## Ti2Ba3S6 (I4/mmm, tetragonal)
optPBE-vdW results
net spin moment: 0.1 μB/atom

## 1T-VSe2 (P-3m1), +1% uniaxial strain along [0001]
HSE12s results
net spin moment: 0.4 μB/atom

## Pb4Cr (Im-3m, cubic)
AM05 results
remark: not the ground state
net spin moment: 0.7 μB/atom

## RhMnTiGe (F-43m, cubic), in the unit cell of TiMnRhSn
PBEsol+SOC results
net spin moment: 0.0 μB/atom

## Fe2Ca3O5 (Immm, orthorhombic)
rVV10 results
net spin moment: 0.6 μB/atom

## MnLaSi2 (Cmcm, orthorhombic)
r²SCAN results
net spin moment: 0.9 μB/atom
expt.: net moment 0.45 μB/atom (extrapolated to infinite field, at 4.2 K, by magnetic measurements, on a polycrystal)

## Pd5Ni (P4/mmm)
HSE results
net spin moment: 0.5 μB/atom

## TiAs (P-6m2, hexagonal), (0001)-plane biaxial strain: -3%, cell clamped out of plane
AM05 results
net spin moment: 0.3 μB/atom

## GaPd2Mn (Fm-3m, cubic)
WC results
net spin moment: 1.0 μB/atom

## PdMn7 (Fm-3m), -1% biaxial strain in the (001) plane
PBEsol+SOC results
remark: doubtful: the cells may be in different spin or electronic states, so their differences needn't come from the stated change
net spin moment: 0.3 μB/atom

## double perovskite HoBa2SbO6, ε_biax = -3% in the (001) plane
PBE0-1/3 results
remark: not the ground state
net spin moment: 0.4 μB/atom

## FeGeN2 (P63/mmc, hexagonal)
r²SCAN results
net spin moment: 0.5 μB/atom